Calculated properties

We ran r2SCAN meta-GGA on FePd2Be3 [P4/mmm, tetragonal] and found that its enthalpy of formation is -0.4 eV/atom.
We ran r2SCAN+rVV10 on YRu2O5 [Pnma, orthorhombic] (ISPIN = 1) and found that its enthalpy of formation is -2.0 eV/atom.
We ran r2SCAN meta-GGA on Pb2ReTcO6 [Imma, orthorhombic] and found that its enthalpy of formation is -1.5 eV/atom.
We ran r2SCAN+rVV10 on NiScAlS4 [Cc, monoclinic] and found that its enthalpy of formation is -1.3 eV/atom.
When stannite Ag2ZnSnS4 is calculated with r2SCAN meta-GGA, the enthalpy of formation is -0.5 eV/atom.
When Pd6AuHg9Te2 [P-4m2, tetragonal] is calculated with r2SCAN+rVV10, the enthalpy of formation is -0.2 eV/atom.
We ran HSE06 hybrid DFT on NiGe2O5 [P-1, triclinic] and found that its enthalpy of formation is -1.6 eV/atom.
We ran r2SCAN meta-GGA on LaGaO3 [P21/m] and found that its enthalpy of formation is -2.9 eV/atom.
We ran r2SCAN+rVV10 on AgHg2FeTe4 [I-42m] and found that its enthalpy of formation is -0.1 eV/atom.
We ran r2SCAN meta-GGA on CaCuZnMnSe4 [P3m1, trigonal] and found that its enthalpy of formation is -1.0 eV/atom.
When Cr2Mo4O9 [P-3] is calculated with r2SCAN+U, the enthalpy of formation is -2.1 eV/atom.
When BeTiN2 [I-42d, tetragonal] is calculated with r2SCAN+rVV10, the enthalpy of formation is -1.4 eV/atom.
When PrZn3WN5 [P2_1, monoclinic] is calculated with r2SCAN meta-GGA, the enthalpy of formation is -0.5 eV/atom.
We ran r2SCAN meta-GGA on NbCu2 [P6/mmm, hexagonal] and found that its enthalpy of formation is 0.0 eV/atom.
When In2MoO6 [P2/c, monoclinic] is calculated with r2SCAN meta-GGA, the enthalpy of formation is -1.9 eV/atom.
When Au2TaF3 [P1, triclinic] is calculated with r2SCAN meta-GGA, the enthalpy of formation is -2.0 eV/atom.
When 6H-SrMnO3 [P6_3/mmc, hexagonal] is calculated with r2SCAN+U, the enthalpy of formation is -2.5 eV/atom.
We ran r2SCAN meta-GGA on ZnPdScF7 [P-1, triclinic] and found that its enthalpy of formation is -2.9 eV/atom.
When B20 NiSi [P2_13, cubic] is calculated with r2SCAN meta-GGA, the enthalpy of formation is -0.4 eV/atom. Experiment gives NiSi (Pnma) a formation enthalpy of -86.3 kJ/mol.
When Th3BiSb3 [R3c, rhombohedral] is calculated with r2SCAN+rVV10, the enthalpy of formation is -1.0 eV/atom.
When LaMn3AlN4 [P-1, triclinic] is calculated with r2SCAN meta-GGA, the enthalpy of formation is -1.0 eV/atom.
When Tb2CuO4 [Cmce] is calculated with r2SCAN+U, the enthalpy of formation is -3.1 eV/atom.
We ran SCAN on HfOs [Pm-3m] and found that its enthalpy of formation is -0.8 eV/atom. Experimentally, it has a formation enthalpy of -93.4 kJ/mol.
We ran r2SCAN meta-GGA on Ta3Fe2Si [P2/m, monoclinic] and found that its enthalpy of formation is -0.3 eV/atom.
We ran r2SCAN meta-GGA on BaPdAl2O5 [P2_1/c, monoclinic] and found that its enthalpy of formation is -2.7 eV/atom.
We ran r2SCAN+rVV10 on Sc2Si5Sb3 [Cmcm, orthorhombic] (ISPIN = 1) and found that its enthalpy of formation is -0.3 eV/atom.
When Sr5Sb4 [Cmce, orthorhombic] (ISPIN = 1) is calculated with r2SCAN meta-GGA, the enthalpy of formation is -1.3 eV/atom.
When Cu3VO6 [P-1, triclinic] is calculated with r2SCAN+rVV10, the enthalpy of formation is -1.4 eV/atom.
When Si2Sb3 [P21/m] is calculated with r2SCAN+rVV10, the enthalpy of formation is 0.0 eV/atom.
When IrN2O7 [P1, triclinic] is calculated with r2SCAN+rVV10, the enthalpy of formation is -0.4 eV/atom.
When Cu2Mo2O5 [P2_1/c, monoclinic] is calculated with r2SCAN meta-GGA, the enthalpy of formation is -1.6 eV/atom.
When MnTe2 [P-3m1, trigonal] is calculated with r2SCAN+rVV10, the enthalpy of formation is -0.4 eV/atom. Measurements on MnTe2 (cubic, Pa-3) find a formation enthalpy of -123.4 kJ/mol (298 K).